DFT results

compound; symmetry; system; functional; volume [Å³ per atom]; lab value
trigonal ordered Sn0.25Si1.25Ge0.5C; P3m1, no. 156; +2.4% uniaxial strain along [1-100]; PET-OMat-S (machine-learned potential); 14.7; -
orthorhombic AlGaInP3; Imm2, no. 44; -2% biaxial strain in the (001) plane; DFT (PBE); 22.1; -
monoclinic NiTiZr2Si4; Pm, no. 6; -3% uniaxial strain along [010]; DFT (PBE); 15.5; -
K3Sb; P63/mmc; at 2 GPa; vdW-DF2; 39.5; K3Sb (P63/mmc) at ambient pressure: volume = 42.02 Å³/atom (diffraction)
Na3F2Cl; Immm; Immm order; PET-MAD-S 1.6 (machine-learned potential); 15.6; -
tetragonal Ag2Lu; I4/mmm, no. 139; -; PET-OMat-S (machine-learned potential); 20.5; -
hexagonal ordered NbSe0.5S0.5; P-6m2, no. 187; -; DFT (PBEsol); 16.2; -
orthorhombic LiSbF2Br2; Pmn21, no. 31; -; PBE+D3(BJ); 19.9; -